{"compound": "Lu6VSb2", "space_group": "P-62m", "system": "double counting: fixed, kelvin: 600", "method": "PBEsol+DMFT at 600 K with a fixed double counting", "magnetic-ion PDOS normalized to the total DOS at the poorer DMFT gap edge (0 when the gap is absent or determined by a wide band) [%]": 0.0}
{"compound": "LiI7O18", "space_group": "P3", "method": "r²SCAN+rVV10", "calculated band gap Eg [eV]": 2.9}
{"compound": "ThCr2Si2-type RbCo2Se2", "space_group": "I4/mmm", "method": "r²SCAN", "calculated direct band gap [eV]": 0.31}
{"compound": "HfNi6Si", "space_group": "P4/mmm", "method": "r²SCAN", "ρ_calc [g/cm3]": 10.09, "formation energy with respect to competing phases [meV per atom]": 22, "cohesive energy [eV atom⁻¹]": 5.31, "DOS at EF [per eV per atom]": 0.29}
{"compound": "Be2P2O7", "space_group": "C2/m", "method": "r²SCAN+rVV10", "volume [Å3/atom]": 13}
{"compound": "LuAgTe2", "space_group": "P21/m", "method": "HSE", "calculated band gap Eg [eV]": 1.6}
{"compound": "Rb2AgCuF6", "space_group": "P4/mbm", "method": "r²SCAN", "ΔHf [eV atom⁻¹]": -2.2}
{"compound": "CsNiCl3", "space_group": "Pm-3m", "experimental value": "CsNiCl3 (P63/mmc): optical gap = 3.51 eV (powder, diffuse reflectance)", "method": "r²SCAN+U", "calculated direct band gap [eV]": 2.42}
{"compound": "Be2B2O5", "space_group": "Imm2", "method": "r²SCAN", "net spin moment [Bohr magnetons per atom]": 0.0}
{"compound": "RbUF4", "space_group": "Pbcm", "method": "r²SCAN", "remark": "the magnetic order is undecided", "net spin moment [Bohr magnetons per atom]": 0.5}
{"compound": "Co8O(PO4)4Cl3", "space_group": "P1", "method": "HSE", "volume [Å3/atom]": 13}
{"compound": "Li3Fe3Te2O12", "space_group": "P1", "method": "r²SCAN+U", "max. atomic moment [μ_B]": 3.94, "magnetic polarization J [T]": 0.27, "FM stabilisation energy against the most favourable competing order [meV per magnetic atom]": -84}
{"compound": "sulvanite Cu3VS4", "method": "r²SCAN+rVV10", "energy to release solid elemental sulfur [eV per S atom]": 0.94, "first-stage gravimetric sulfur release capacity [%]": 23.1}
{"compound": "shandite Ni3Pb2S2", "experimental value": "volume = 17.51 Å³/atom (diffraction)", "method": "GGA-PBE", "volume [Å3/atom]": 18}
{"compound": "NaAgI2", "space_group": "R-3m", "method": "r²SCAN", "volume [Å3/atom]": 31}
{"compound": "Mn2Ni4AlSi", "space_group": "P4/mmm", "method": "r²SCAN", "max. atomic moment [μ_B]": 3.62, "magnetic polarization J [T]": 1.16, "abs((N_↑ − N_↓)/(N_↑ + N_↓)) at EF [%]": 1, "FM stabilisation energy against the most favourable competing order [meV per magnetic atom]": 57.1}
{"compound": "CaY2S2F4", "space_group": "I4/mmm", "method": "r²SCAN", "calculated direct band gap [eV]": 2.18}
{"compound": "K2COS2·2H2O", "space_group": "C2", "method": "r²SCAN", "ρ_calc [g/cm3]": 1.78, "formation energy with respect to competing phases [meV per atom]": 61, "cohesive energy [eV atom⁻¹]": 3.82}
{"compound": "AsTeI", "space_group": "P3m1", "method": "r²SCAN+rVV10", "ΔHf [eV atom⁻¹]": -0.1}
{"compound": "MnRuI6", "space_group": "P312", "method": "r²SCAN+U+rVV10", "ρ_calc [g/cm3]": 5.57, "DOS at EF [per eV per atom]": 0.518}
{"compound": "SrCaF4", "space_group": "I41/amd", "method": "GGA-PBE", "ρ_calc [g/cm3]": 3.68, "formation energy with respect to competing phases [meV per atom]": 13, "cohesive energy [eV atom⁻¹]": 5.27}
{"compound": "hexagonal MnPtGa", "space_group": "P63/mmc", "method": "r²SCAN", "bulk modulus B [GPa]": 150}
{"compound": "GeSiC2", "space_group": "I-42d", "method": "HSEsol", "net spin moment [Bohr magnetons per atom]": 0.0}
{"compound": "CuScSe2", "space_group": "P3m1", "method": "GGA-PBE", "net spin moment [Bohr magnetons per atom]": 0.0}